When ZnAt2 in I-42d is calculated with HISS, the computed smallest direct gap is 3.125 eV, the harmonic mean of the directional hole effective masses is 0.543 m_e, the isotropic shear modulus μ (Hill approximation) is 5.44 GPa, the Hill-averaged Young's modulus is 13.06 GPa, the elastic tensor component C11 is 12.47 GPa and the elastic tensor component C12 is 0.51 GPa.
When tetragonal HfRb2ClBr5 in I4mm is calculated with HSE, the computed smallest direct gap is 4.429 eV.
When C2H8CdI2N4O2 in P21/c is calculated with SG4, the computed smallest direct gap is 2.972 eV.
We ran HSE06+D3(BJ) on trigonal ordered MoS0.5Se1.5 in P3m1 and found that its computed smallest direct gap is 1.539 eV.
We ran SCAN on monoclinic Cd5MgSe3Te3 in Pm and found that its computed smallest direct gap is 0.802 eV.
We ran HSE06+D3(BJ) on rhombohedral SnAg2Cl6 in R-3 and found that its computed smallest direct gap is 3.343 eV.
We ran GGA-PBEsol on BaLaAlO4 in I4mm and found that its computed smallest direct gap is 2.786 eV.
We ran HSE on trigonal ordered PbZnS1.75Se0.25 in P3m1 (on the lattice of Pb4Cd4S7Se) and found that its computed smallest direct gap is 1.281 eV.
When tetragonal Ga5H9 in I4mm (at 1 GPa) is calculated with GW (G0W0 from PBEsol), the computed smallest direct gap is 3.875 eV and the median photon energy of the optical transitions is 6.814 eV.
When tetragonal ordered In0.75Ga0.25P in I-42m is calculated with r²SCAN, the computed smallest direct gap is 1.260 eV. Experiment gives In0.75Ga0.25P (P63mc) a band gap of 1.6 eV (nanostructure, 10 K, photoluminescence assigned to band-to-band emission).
When hexagonal YKS2 in P63/mmc is calculated with HSE, the computed smallest direct gap is 4.051 eV and the harmonic mean of the directional hole effective masses is 0.680 m_e.
We ran SCAN0 on tetragonal ZnBe4Te5 in I-4m2 and found that its computed smallest direct gap is 3.452 eV.
We ran B3LYP on trigonal ordered Hg0.5Zn0.5SiO3 in P3m1 and found that its computed smallest direct gap is 1.480 eV and its median photon energy of the optical transitions is 9.076 eV.
We ran GGA-PBEsol on MgTiF6 in P-31c and found that its computed smallest direct gap is 4.858 eV.
When SnBr4 in C2/c (at 8 GPa) is calculated with mBEEF, the computed smallest direct gap is 2.583 eV.
We ran B3LYP on 2H β-gallium monoselenide (+1% uniaxial strain along [0001], other dimensions held) and found that its computed smallest direct gap is 2.268 eV and its median photon energy of the optical transitions is 5.935 eV. Measurements on unstrained GaSe (P63/mmc) find a smallest direct gap of 1.97 eV (powder, diffuse reflectance).
We ran HSE on rhombohedral In4BNP4 in R3m (-2.4% uniaxial strain along [0001]) and found that its computed smallest direct gap is 0.343 eV.
We ran HSE06+D3 on trigonal silicon(IV) selenide in P-3m1 (-3% uniaxial strain along [11-20], other dimensions held) and found that its computed smallest direct gap is 1.902 eV, its energy difference ΔE with respect to the unstrained lattice is 11.37 meV/atom and its applied uniaxial stress (σ > 0 for tension) is -5.824 GPa.
When rhombohedral Al3GaBP5 in R3m (-0.5% biaxial strain in the (10-10) plane) is calculated with HSE, the computed smallest direct gap is 1.827 eV.
We ran AK13 on monoclinic C8H7NO2 in P21 and found that its computed smallest direct gap is 2.961 eV.
We ran v2-sregTM on monoclinic Hf2Ga2O7 in C2/m and found that its computed smallest direct gap is 2.949 eV.
We ran B1WC on PbO in Amm2 and found that its computed smallest direct gap is 2.701 eV. Experimentally, PbO (P4/nmm) has a smallest direct gap of 2.84 eV (300 K, optical absorption).
When monoclinic ordered In0.5Al0.5P0.5As0.5 in Cm is calculated with M06, the computed smallest direct gap is 2.276 eV.
We ran DD-r²SCANH on LuTaO4 in Cmc21 and found that its computed smallest direct gap is 6.023 eV.